Cr2SiO4 (Fddd) (double counting: following, kelvin: 600) was studied in PBEsol+DMFT at 600 K, paramagnetic, where its DMFT band gap in the paramagnetic phase equals 2.3 eV, its largest screened local moment along one axis from paramagnetic DMFT equals 3.9 μB and its largest DMFT instantaneous local moment m_inst along the spin quantisation axis equals 3.93 μB.
Within HSE06 hybrid DFT, Cd3I4S2Se (Pm) is found to have an enthalpy of formation of -0.55 eV/atom.
CuMn4Ru (P4/nmm) was studied in r2SCAN meta-GGA, where its calculated density equals 7.85 g/cc, its cohesive energy equals 3.97 eV/atom and its electronic DOS g(EF) equals 0.63 per eV per atom.
KAsS2 (P212121) was studied in r2SCAN meta-GGA, where its cell volume per atom equals 28.4 A^3/atom.
Within a study of an altermagnet's splitting in HSE06 (with r2SCAN+rVV10's k-mesh correction), CsPd2F5 (Imma) (remark: from a coarse k-mesh) is found to have an average altermagnetic spin splitting (HSE06) of 0.041 eV.
In experiments on KO8P2W (P21/c), the volume is 14.34 Å³/atom (293 K, diffraction). KO8P2W (C2/m) was studied in r2SCAN meta-GGA, where its cell volume per atom equals 14.5 A^3/atom.
Within r2SCAN meta-GGA, CSbTi2 (P6_3/mmc) is found to have a calculated density of 6.38 g/cc, a ΔE vs. competing phases of 1 meV/atom, a cohesive energy of 5.65 eV/atom and an electronic DOS g(EF) of 0.64 per eV per atom.
Within r2SCAN meta-GGA, MgNi6Si6 (P6/mmm) is found to have a net magnetic moment μ of 0.00 Bohr magnetons per atom.
Within r2SCAN+U, La2NiO5Zn (Ima2) is found to have a calculated density of 6.58 g/cc.
B4Ta2V3 (P-6m2) was studied in r2SCAN meta-GGA, where its enthalpy of formation equals -0.80 eV/atom.
Within r2SCAN+rVV10, O3TeTl4 (P-1) is found to have a cell volume per atom of 21.9 A^3/atom.
ordered TeI0.5Br0.5 (Cm) was studied in r2SCAN+rVV10, where its net magnetic moment μ equals 0.00 Bohr magnetons per atom.
Cl6H8MoN2 (I4/mmm) was studied in r2SCAN+rVV10, where its cell volume per atom equals 13.9 A^3/atom.
spinel MgTi2S4 (Fd-3m) was studied in r2SCAN meta-GGA (remark: the magnetic order is undecided), where its maximum magnetic moment on an individual atom equals 0.80 μB, its saturation magnetization equals 0.17 T, its absolute value of the spin polarization at EF equals 100 % and its energy by which FM order is favored over the best competing order equals 2 meV per magnetic atom.
ClIPb (Pnma) was studied in DD-r2SCANH with spin-orbit coupling, where its bandgap difference (lowest direct − fundamental, DD-r2SCANH) equals 0.03 eV.
TbYCl6 (P-6) was studied in HSE06 hybrid DFT (remark: 4f levels left out), where its calculated direct band gap equals 5.36 eV.